Calculated properties

α-BaCu$_2$Se$_2$ / DFT (r2SCAN) / electronic permittivity 9.00 / lowest optical vibration at Γ 47 cm⁻¹ / highest vibration at Γ, with the longitudinal shift 196 cm⁻¹
scheelite-type NaIO$_4$ (space group #88) / rev-vdW-DF2 / volume 14.1 Å³/atom; vs experiment: volume 14.18 Å³/atom (diffraction)
YScCo₄Si₂B₂ (space group P4/mmm) / DFT (r2SCAN) / energy of formation -0.59 eV/atom
HgPtSeS (space group P21) / r²SCAN+rVV10 (remark: without LO-TO splitting) / top optical phonon 366 cm-1
potassium thallium fluoride (K$_3$TlF$_4$) (space group #139) / a calculation of effective masses (r²SCAN on HSE06's structure, without spin-orbit coupling) / hole mass in the lightest direction 0.56 mₑ / hole mass in the heaviest direction 21.48 mₑ / holes' distance to the next band at their edge 2.24 eV / electrons' least distance to the next band, among the states near their edge 0.51 eV / holes' least distance to the next band, among the states near their edge 2.15 eV / mean mass of the heavier carrier in r2SCAN 0.95 mₑ
Ce$_3$O$_2$N$_2$Te (space group #115) / DFT (r2SCAN) / energy of formation -2.48 eV/atom
Ti$_5$AlC$_3$H (space group #156) / r²SCAN+rVV10 / energy of formation -0.86 eV/atom
cesium thallium fluoride (CsTlF$_3$) (space group #225) / r²SCAN+rVV10 / energy of formation -2.48 eV/atom
Gd$_2$Re$_2$B$_2$C (space group #12) / DFT (r2SCAN) / density 11.04 g/cm³ / energy above competing phases 6 meV/atom / cohesive energy 6.61 eV/atom / states at Fermi level 0.33 per eV per atom
lithium beryllium arsenide (LiBeAs) (space group #62) / a calculation of effective masses (r²SCAN on HSE06's structure, without spin-orbit coupling) / hole mass in the lightest direction 0.30 mₑ / hole mass in the heaviest direction 1.91 mₑ / holes' distance to the next band at their edge 0.06 eV / electrons' least distance to the next band, among the states near their edge 0.00 eV / holes' least distance to the next band, among the states near their edge 0.00 eV / mean mass of the heavier carrier in r2SCAN 0.58 mₑ
KZr$_3$C$_2$O$_2$ (space group #156), wavelength: 633, thickness: 10 / DFT (PBEsol) / yellowness b* 4 / chroma C* 17 / share of sunlight that a flat surface absorbs 59 % / transmittance of daylight through a film 10 nm thick 59 % / width of the hyperbolic range of photon energy 0.93 eV / contrast of the reflectance between polarisations at 633 nm 11 points
BaCdTe2 (space group P21/c) / r²SCAN+rVV10 / density 5.54 g/cm³ / cohesive energy 3.39 eV/atom
RbW2SbO8 (space group P2/c) / r²SCAN+rVV10 / net moment 0.00 μB/atom
potassium sodium zinc oxide (KNaZnO$_2$) (space group #12) / DFT (r2SCAN) / mean electron mass 0.37 m_e
2H-AlP / DFT (r2SCAN) / volume 20.6 Å³/atom
CuNbCl6 (space group P1) / r²SCAN+D4 / net moment 0.00 μB/atom
AgMgF5 (space group C2/c), gap: G0W0 / the Bethe-Salpeter equation (on r²SCAN's bands) / binding energy of the lowest singlet exciton by the Bethe-Salpeter equation 3.124 eV / height of the first bright exciton above the lowest singlet 2167 meV / separation of the lowest singlet from the first that isn't dark 1435 meV / total oscillator strength of the first bright exciton 0.27 per nm³ / best-polarised oscillator strength of the first bright exciton 0.8 per nm³ / height of the lowest singlet exciton above the lowest triplet 443.9 meV
thiospinel CuHf$_2$S$_4$ / DFT (r2SCAN) / net moment 0.00 μB/atom
nickel chromium sulfide (NiCr$_2$S$_4$) (space group #12) / r²SCAN+rVV10 / hole mass in the heaviest direction 3.61 mₑ / holes' distance to the next band at their edge 0.25 eV / electrons' least distance to the next band, among the states near their edge 0.26 eV / holes' least distance to the next band, among the states near their edge 0.10 eV
PdP2 (space group R-3) / DFT (r2SCAN) / density 5.08 g/cm³ / cohesive energy 3.86 eV/atom; vs experiment: PdP2 (monoclinic, C2/c): density 5.631 g/cm³ (single crystal, X-ray density, single-crystal X-ray diffraction)
double perovskite Cs$_2$AgInF$_6$ (space group #225) / hybrid DFT (HSE06) / theoretical least direct gap 4.09 eV
Hf3CON (space group Imm2) / DFT (PBE) / energy of formation -1.66 eV/atom
BaSrSn intermetallic (space group #129) / r²SCAN+rVV10 / energy of formation -0.76 eV/atom
thortveitite-type Lu$_2$Si$_2$O$_7$ / DFT (r2SCAN) / electronic permittivity 3.10 / lowest optical vibration at Γ 91 cm⁻¹ / highest vibration at Γ, with the longitudinal shift 1172 cm⁻¹
cesium gold sulfide (CsAu$_3$S$_2$) (space group #164) / r²SCAN+rVV10 / density-of-states mass of the electrons 0.83 mₑ / electron mass in the lightest direction 0.35 mₑ / electron mass in the heaviest direction 0.43 mₑ / electrons' distance to the next band at their edge 0.96 eV / density-of-states mass of the holes 1.08 mₑ / hole mass in the lightest direction 0.45 mₑ
CaAu$_2$Al intermetallic (space group #194) / DFT (PBE) / energy of formation -0.67 eV/atom
barium strontium gold silicide (BaSrAu$_2$Si$_2$) (space group #187) / DFT (r2SCAN) / energy of formation -0.68 eV/atom
NaCaBi intermetallic (space group #62) / DFT (r2SCAN) / volume 30.6 Å³/atom
RaAu2Si2 (space group I4/mmm) / DFT (r2SCAN) / density 10.05 g/cm³ / energy above competing phases 125 meV/atom / cohesive energy 3.86 eV/atom / states at Fermi level 0.39 per eV per atom
potassium lutetium tetrafluoride (space group Pmma) / DFT (r2SCAN) (remark: without LO-TO splitting) / top optical phonon 481 cm-1
Ba$_2$NbO$_3$F$_2$ (space group #107) / r²SCAN+rVV10 / density 5.71 g/cm³ / cohesive energy 6.07 eV/atom / states at Fermi level 0.24 per eV per atom
PrPd₂In₇ intermetallic (space group I4/mmm, no. 139) / r²SCAN+rVV10 / energy of formation -0.54 eV/atom